Computed values

MnNi$_{2}$ in Pnma, no. 62, on the lattice of MnPd2 by r2SCAN -> density of states within about 0.4 eV of the Fermi level 1.037 states/eV per atom, spin polarisation near the Fermi level -30.64 %, largest spin moment on one atom 4.196 μB
ZnTiN$_{2}$ (zinc titanium nitride) in I$\bar{4}$2d, no. 122 by r2SCAN -> calculated smallest direct gap 2.843 eV
TeSe$_{3}$O in P1, no. 1 by HSE06 -> calculated band gap 1.73 eV
LaGeNO$_{2}$ in Pmma, no. 51 by MACE-MPA-0 (machine-learned potential) -> lowest optical phonon at the zone centre (negative if imaginary) -150.4 cm⁻¹
MgPt2Al in P4/mmm, +1% uniaxial strain along [001] by PBEsol -> volume 14.9 Å³ per atom
TaWNiAl in F-43m by PBEsol -> elastic constant C44 69.11 GPa, Poisson's ratio (Hill average) 0.366, longitudinal speed of sound in a polycrystal 4.717 km/s, transverse speed of sound in a polycrystal 2.170 km/s, elastic Debye temperature 297.3 K
CH$_{4}$N$_{2}$Se in P$\bar{4}$2$_{1}$m, no. 113, +3% biaxial strain in the (001) plane by HSE06+D3 -> calculated band gap 4.54 eV
LiAuH$_{2}$S$_{2}$ in Pm, no. 6, at 3 GPa by PBEsol (remark: doubtful) -> lattice constant b 4.259 Å
C$_{16}$H$_{10}$ZnN$_{4}$O$_{2}$ in P$\bar{1}$, no. 2, at 3 GPa by PET-OMAD-S+D3(BJ) (machine-learned potential) (remark: without LO-TO splitting) -> highest zone-center phonon 3132 cm⁻¹
hexagonal chromium disilicide, +1% uniaxial strain along [0001], other dimensions held by r2SCAN -> mean distance to the nearest neighbour 2.471 Å, shortest distance from Cr to its first shell of neighbours 2.473 Å, longest distance from Cr to its first shell of neighbours 2.525 Å
GaAl$_{3}$P$_{3}$Bi in R3m, no. 160 by PBEsol -> calculated band gap 0.15 eV
Ru$_{2}$CoAgAl$_{6}$ in Amm2, no. 38, at 20 GPa by r2SCAN -> lattice constant a 4.253 Å, lattice constant b 4.256 Å, lattice constant c 13.76 Å, density 7.075 g/cm³, mean distance to the nearest neighbour 2.472 Å, shortest distance from Ag to its first shell of neighbours 2.496 Å
FeMnPtPd$_{2}$Ni$_{3}$ in Pm, no. 6 by HSE06 (remark: doubtful: the cell isn't fully relaxed) -> magnetic moment 1.41 μB per atom
MnFe$_{5}$Co$_{2}$ in I4/mmm, no. 139 by LDA (remark: doubtful: it includes the strain energy of another functional's geometry) -> formation energy 0.07 eV per atom
C$_{26}$H$_{10}$F$_{4}$S$_{4}$ in P2$_{1}$/c, no. 14 by rVV10 -> volume 11.2 Å³ per atom; vs measured: volume = 11.46 Å³/atom (113 K, diffraction)
Ta$_{3}$W$_{3}$Mo$_{2}$ in Immm, no. 71, -1.2% uniaxial strain along [001] by HSE06 -> density of states within about 0.2 eV of the Fermi level 0.417 states/eV per atom, energy relative to the unstrained cell 1.901 meV/atom, uniaxial stress, positive in tension -3.217 GPa